Calculated properties

1. Tl5InBi6 (I4/mmm): DFT-PBEsol length of lattice vector a 5.915 Å, c-axis length 20.28 Å, density ρ 11.19 g/cm³, average nearest-neighbour interatomic distance 3.357 Å
2. Mo2Co (Fm-3m): rev-vdW-DF2 electronic density of states near the Fermi level (within about 0.2 eV) 1.323 states/eV per atom
3. zinc-blende AlN, uniaxially strained by +2% along [001], zero transverse strain: RPBE elastic strain energy 3.739 meV atom⁻¹, σ (uniaxial, tension positive) 5.513 GPa
4. Ca2Co2O5 (Pbam): DFT-r2SCAN formation energy -2.1 eV per atom
5. RuPdNi2Ge4 (Pm): SCAN formation energy -0.4 eV per atom
6. InGaO2 (P4mm): rev-vdW-DF2 density ρ 5.544 g/cm³, average nearest-neighbour interatomic distance 2.045 Å, length of lattice vector a 3.718 Å, c-axis length 4.691 Å, average distance from the In site to its 4 nearest neighbors 2.295 Å
7. AuC6 (P6/mmm): GFN1-xTB (tight binding) (remark: doubtful: it relaxed to a cell whose proportions differ from the given one's by over 8%) electronic density of states near the Fermi level (within about 0.2 eV) 0.270 states/eV per atom, stiffness matrix element C11 612.4 GPa, stiffness matrix element C12 179.9 GPa, stiffness matrix element C13 5.49 GPa, stiffness matrix element C33 14.17 GPa, stiffness matrix element C44 0.06 GPa
8. layered perovskite Li2SrTa2O7 (I4/mmm): DFT-r2SCAN calculated band-gap energy 2.7 eV [experiment: band gap 3.9 eV (powder, diffuse reflectance)]
9. W4Se7Te (P3m1), -1% biaxial strain in the (0001) plane: PET-OMAD-S+D3(BJ) (machine-learned potential) elastic strain energy 3.135 meV atom⁻¹, mean in-plane stress (negative in compression) -2.594 GPa
10. n = 3 Ruddlesden–Popper Sr4Ti3O10, ε_[100] = -1.6%, uniaxial: rigid-ion Morse (force field) elastic strain energy 1.690 meV atom⁻¹, σ (uniaxial, tension positive) -2.691 GPa
11. Sr2TiSnO6 (I4/m), uniaxially strained by +1.6% along [100], zero transverse strain: MACE-MPA-0 (machine-learned potential) frequency of the lowest Γ-point optical mode (negative values denote imaginary frequencies) -60.72 cm-1
12. Sc3AlB2N6 (Amm2): SevenNet-0 (machine-learned potential) (remark: doubtful: it includes the strain energy of another functional's geometry) formation energy -0.7 eV per atom
13. NbCo (Pm-3m): PW91 electronic density of states near the Fermi level (within about 0.2 eV) 0.850 states/eV per atom, average band velocity magnitude at EF 3.507 10⁵ m/s, electron spin polarization in an energy window around EF 18.53 %, largest on-site spin moment 1.372 Bohr magnetons
14. MnCo4Ni3 (P-4m2): MEAM (force field) compression modulus 191 GPa
15. CoAlNi (P3m1): DFT-PBE electronic density of states near the Fermi level (within about 0.2 eV) 0.994 states/eV per atom, average band velocity magnitude at EF 2.223 10⁵ m/s, electron spin polarization in an energy window around EF -37.70 %, largest on-site spin moment 1.253 Bohr magnetons
16. RuGa (P4/mmm), at 3 GPa: DFT-PBEsol electronic density of states near the Fermi level (within about 0.2 eV) 0.912 states/eV per atom, average band velocity magnitude at EF 4.726 10⁵ m/s